| Compound | Symmetry | System | measured | Method | Remark | Volume [Å3/atom] |
|---|---|---|---|---|---|---|
| CoZrAs | F-43m, No. 216 | - | - | DFT-r2SCAN | - | 16 |
| LiAlSi | F-43m | -2% biaxial strain in the (110) plane | unstrained LiAlSi (F-43m): volume 17.38 Å³/atom (diffraction) | DFT-PBEsol | - | 17 |
| AlBPSb | P3m1, No. 156 | +0.8% uniaxial strain along [0001] | - | PBEsol+SOC | - | 19 |
| tantalum monoboride | Cmcm, No. 63 | - | volume 11.21 Å³/atom (diffraction) | DFT-PBEsol | - | 11 |
| Cu2BrCl | P-4m2, No. 115 | - | - | PET-OMAD-S (machine-learned potential) | - | 20 |
| aluminum | Fm-3m, No. 225 | - | volume 16.60 Å³/atom (diffraction) | MACE-MPA-0 (machine-learned potential) | - | 16 |
| strontium nitride chloride | R-3m, No. 166 | - | volume 22.81 Å³/atom (diffraction) | DFT (LDA) | - | 22 |
| CuAgIrRu | P3m1, No. 156 | - | - | DFT (LDA) | - | 14 |
| Ge5Si | P3m1 | - | - | DFT-PBEsol | - | 22 |
| wurtzite GaN | P63mc | at 9 GPa | GaN (P63mc) at ambient pressure: volume 11.52 Å³/atom (diffraction) | Tersoff (force field) | - | 11 |
| Ag2InSn | P4/mmm | - | - | SevenNet-0 (machine-learned potential) | doubtful: it relaxed to a cell whose proportions differ from the given one's by over 8% | 22 |
| zinc-blende ZnS | - | -3% biaxial strain in the (001) plane | unstrained ZnS (F-43m): volume 20.51 Å³/atom (diffraction) | DFT-PBEsol | - | 19 |